Calculated properties

* Zr₃CoAl₃Si₂ (P-62m): DFT-r2SCAN volume 16.4 Å³/atom
* Tb3Ru4Si12 (Cmce): DFT-r2SCAN volume 16.0 Å³/atom
* NaHgIn (P-6m2): DFT-r2SCAN volume 24.9 Å³/atom
* Hf₃Cu₄Si₄ (Immm): DFT-r2SCAN volume 14.8 Å³/atom
* Pd₅Zn₃ (Cmmm): DFT-r2SCAN volume 14.3 Å³/atom
* ZrAgB (R3m): DFT-r2SCAN volume 15.2 Å³/atom
* Ca₂ZnCrN₄ (Pmn2₁): DFT-r2SCAN volume 13.2 Å³/atom
* CuAl₄ (I4/m): DFT-r2SCAN volume 15.0 Å³/atom
* sodalite-type Na₄Ga₃Ge₃O₁₂(BH₄): DFT-r2SCAN volume 13.9 Å³/atom
* ScMn₄Al₈ (I4/mmm): DFT-r2SCAN volume 15.0 Å³/atom [experiment: volume 14.99 Å³/atom (diffraction)]
* Y₇CuS₅ (Cmcm): DFT-r2SCAN volume 22.5 Å³/atom
* TiRh₅ (Cmmm): DFT-r2SCAN volume 13.9 Å³/atom
* Na₃BaSi₃ (P6₃/m): DFT-r2SCAN volume 28.9 Å³/atom
* Al₂Hf₅N₃ (R-3m): DFT-r2SCAN volume 14.8 Å³/atom
* NaGe₂BO₆ (C2/c): DFT-r2SCAN volume 12.1 Å³/atom
* CsK₂FeH₆ (I4/mmm): DFT-r2SCAN volume 15.2 Å³/atom